Formula	Space group	System	Theory	Volume [Å³/atom]	observed
Na2SrSnO4	P-6m2	+0.8% uniaxial strain along [0001]	PET-MAD-S 1.6+D3(BJ) (machine-learned potential)	15.7	-
SrMgTi₂O₆	I4̄2m, #121	-	MACE-MPA-0 (machine-learned potential)	11.4	-
rock salt thulium mononitride	-	-	PBE	14.0	volume 13.90 Å³/atom (diffraction)
Ba3ZrTi2O9	Pmm2	-	PET-OMAD-S (machine-learned potential)	13.5	-